Computed values

compound	symmetry	system	theory	remark	net magnetic moment μ [μB per atom]	measured
MoRuIrO6	P3m1	-1.2% biaxial strain in the (0001) plane	DFT (LDA)	-	0.2	-
PuAl3	R-3m	+3.6% uniaxial strain along [11-20]	DFT (LDA)	not the ground state	1.3	-
FePd4Ni4	C2/m	-1% biaxial strain in the (100) plane	DFT-PBEsol	-	0.8	-
lead manganese tungstate	Fm-3m	-	PBEsol+SOC	-	0.5	-
CrPt	P4/mmm	-	DFT (LDA)	-	0.0	-
Co2PdNi2	C2/m	-	DFT-r2SCAN	-	1.1	-
FeCoRuGe	R3m	-	DFT (LDA)	-	1.1	FeCoRuGe (F-43m): saturation moment per atom 1.25 μB (5 K, isothermal magnetisation)
neptunium dodecaboride	Fm-3m	-	DFT-PBEsol	doubtful	0.2	-